First-principles data

## LiSbO2 (P21/m)
PBEsol results
average volume per atom: 14.4 Å³ per atom

## CdBa (Pmma)
HSE06 results
Poisson's ratio νH in the Hill approximation: 0.199
polycrystalline longitudinal sound velocity: 2.700 km/s
transverse acoustic velocity vT in polycrystalline form: 1.656 km/s
Debye temperature from elastic wave velocities: 160.0 K

## Al4NiPt3La2 (P-4m2)
r²SCAN+rVV10 results
mean density of states in a window of roughly ±0.4 eV centred on EF: 0.693 states/eV per atom

## AlB2-type CrB2
rMS-RPBEl results
mean density of states in a window of roughly ±0.4 eV centred on EF: 0.439 states/eV per atom
DOS spin polarization near EF: 56.70 %
largest local spin magnetic moment μ_spin: 1.975 μ_B
experiment: ordered moment 0.5 μB (hexagonal C32 (AlB2-type), single crystal, for Cr, neutron scattering)

## InCoLa2 (Cmcm)
PET-OMat-S (machine-learned potential) results
enthalpy of formation: -0.30 eV atom⁻¹

## PdIr2Y4 (R-3m)
r2SCAN results
lattice parameter along the a axis: 4.835 Å
c-axis length: 23.65 Å
density: 8.807 g/cm^3
mean nearest-neighbor separation: 2.933 Å
minimum distance between any two atoms: 2.918 Å

## La2SrBaN2Se2 (Pc)
HSE06 results
calculated E_gap: 2.24 eV

## CuMgCa (P-62m), (10-10)-oriented surface, 19.5 Å thick
vdW-DF3-opt1 results
vacuum work function: 2.99 eV

## AlCo6Fe5, (001) slab, approximately 12 Å thick, {110} in cubic notation, with nickel replacing the outermost cobalt
PBEsol results
mean nearest-neighbor separation: 2.400 Å
geometric thickness (center to center of the outermost atoms): 10.04 Å
distance from a substituted site to the nearest host atom in the film: 2.365 Å

## Sn4SO2Se3Te2 (Pm)
r²SCAN+rVV10 results
remark: doubtful: the cell and its end members may not have kept one structure
enthalpy of mixing ΔH_mix from the Pm end members Sn4S3Se3Te2 and Sn4O3Se3Te2: 23.51 meV/atom

## LaIrAl2 (R3m)
LDA results
mean density of states in a window of roughly ±0.2 eV centred on EF: 0.707 states/eV per atom
average Fermi velocity: 3.705 10⁵ m/s

## CeOBiS2 (P4/nmm), (100)-oriented surface, 8.1 Å thick
PBEsol results
magnetization M: 0.12 μB per atom

## CBiO3 (R-3m), two-dimensional crystal, 2 monolayers
r²SCAN+D3(BJ) results
E_vac − E_VBM: 5.53 eV

## AlB2-type TaB2 (P6/mmm), Ti substituting for Ta, 1 in 8
r2SCAN results
ΔE_sub: -1.66 eV

## ZnInScSe3 (Cmcm), (110)-oriented surface, 7.5 Å thick
r2SCAN results
calculated Eg (direct): 2.158 eV

## ScFeGe (P4/nmm), Cr substituting for Fe, 1 in 8
PBEsol results
lattice parameter along the a axis: 3.744 Å
c-axis length: 6.681 Å
average distance from the impurity site to the 12 nearest atoms: 2.687 Å
change in cell volume per atom: 0.964 %

## SnPd4Ca2Si3 (P-4m2), substitutional arsenic impurity at the tin site, 1 out of 4
HSE06 results
mean density of states in a window of roughly ±0.4 eV centred on EF: 0.384 states/eV per atom

## In3YTe4 (R-3m), neutral missing tellurium atom (next to 3 In and 3 Y), supercell of 32 atoms
LDA results
mean density of states in a window of roughly ±0.4 eV centred on EF: 0.339 states/eV per atom

## CuSr2O2ClI (I4mm), (100)-oriented surface, 9.9 Å thick
HISS results
mean density of states in a window of roughly ±0.2 eV centred on EF: 0.169 states/eV per atom

## Ag2TeCl6 (R-3)
HSE06+D3(BJ) results
remark: doubtful
average electron effective mass: 1.40 m₀

## Pd3Te2 (Ibam), (010) surface, 16.4 Å film
r2SCAN results
mean density of states in a window of roughly ±0.2 eV centred on EF: 0.585 states/eV per atom

## BaTiN2 (P4/nmm), neutral H interstitial, 32-atom cell
HSE06 results
calculated largest spacing between adjacent energy levels near the Fermi level: 1.434 eV
calculated electronic gap between occupied and empty levels: 0.000 eV

## Zr4C2TeSe (P-6m2)
r²SCAN+SOC results
mean density of states in a window of roughly ±0.4 eV centred on EF: 0.240 states/eV per atom

## Bi3AsSe2 (C2/c)
HSE06 results
calculated E_gap: 0.00 eV